[DFT (r2SCAN)] In₂GeSiO₇ (space group Cm), -0.75% biaxial strain in the (100) plane: average volume per atom = 12.4 Å^3/atom
[DFT-PBEsol] Y2Sc2AlN5 (space group C2/m): average volume per atom = 12.0 Å^3/atom
[PET-OMat-S (machine-learned potential)] SrCa₆Cd (space group P4/mmm), -0.8% biaxial strain in the (001) plane (remark: doubtful: it relaxed to a cell whose proportions differ from the given one's by over 8%): average volume per atom = 39.5 Å^3/atom
[Stillinger-Weber (force field)] Hg3SeTe2 (space group P3m1), -3.6% uniaxial strain along [0001]: average volume per atom = 31.3 Å^3/atom
[DFT (r2SCAN)] ordered Cd₀.₆₂₅Hg₀.₃₇₅Te (space group Pm), Pm order with 46% unlike pairs: average volume per atom = 35.4 Å^3/atom
[DFT-PBEsol] Ti₄Al₂CN (space group P3̄m1), +1.5% biaxial strain in the (0001) plane: average volume per atom = 13.5 Å^3/atom
[DFT-PBEsol] TiWO₅ (space group Amm2): average volume per atom = 12.9 Å^3/atom
[SevenNet-0 (machine-learned potential)] Sc₂MnS₄ (space group Fd3̄m), -1.6% uniaxial strain along [001]: average volume per atom = 21.3 Å^3/atom; vs experiment: unstrained Sc2MnS4 (Fd-3m): volume = 21.30 Å³/atom (diffraction)
[PET-OMat-S (machine-learned potential)] Co₃PtNi₃ (space group R3m), -2% uniaxial strain along [0001]: average volume per atom = 11.6 Å^3/atom
[DFT-PBEsol] BaCaTi₂O₆ (space group Pm), at 4 GPa: average volume per atom = 11.8 Å^3/atom
[BLYP] 2H-Si₀.₅Ge₀.₅, -1.2% uniaxial strain along [11-20]: average volume per atom = 23.0 Å^3/atom
[DFT-PBE] BaPbRu2O6 (space group P4/mmm): average volume per atom = 13.0 Å^3/atom
[DFT (LDA)] Ge₃Si₂C (space group Imm2), -1.5% uniaxial strain along [001]: average volume per atom = 17.0 Å^3/atom
[DFT-PBEsol] Sr2ZrHfO6 (space group Fm-3m): average volume per atom = 14.0 Å^3/atom
[SevenNet-0 (machine-learned potential)] Lu2Pt8GaSb (space group R3m): average volume per atom = 18.4 Å^3/atom
[DFT-PBE] A15 Nb3Ga (space group Pm-3n): average volume per atom = 17.4 Å^3/atom; vs experiment: volume = 17.21 Å³/atom (diffraction)
[DFT-PBE] CrAsP₃ (space group C2/c): average volume per atom = 15.9 Å^3/atom
[DFT-PBEsol] ordered Ga₁.₅Al₀.₅O₃ (space group Cm), -2.25% biaxial strain in the (010) plane: average volume per atom = 10.0 Å^3/atom
[DFT (LDA)] MgTi₄O₈ (space group R3̄m): average volume per atom = 10.8 Å^3/atom
[DFT-PBEsol] Pt₂Ge (space group P6₃/mmc) (remark: doubtful: it relaxed to a cell whose proportions differ from the given one's by over 8%): average volume per atom = 15.3 Å^3/atom
[MACE-MPA-0 (machine-learned potential)] GeSi5N8 (space group F-43m): average volume per atom = 8.7 Å^3/atom
[DFT (r2SCAN)] LaZnPO (space group P4/nmm), -0.5% biaxial strain in the (100) plane: average volume per atom = 18.0 Å^3/atom
[PET-OMat-S (machine-learned potential)] siderite (FeCO3) (space group R-3c): average volume per atom = 10.2 Å^3/atom; vs experiment: volume = 9.75 Å³/atom (diffraction)
[PET-OMat-S (machine-learned potential)] lead zirconate titanate 50/50 (space group I4/m), +1.6% biaxial strain in the (001) plane: average volume per atom = 13.7 Å^3/atom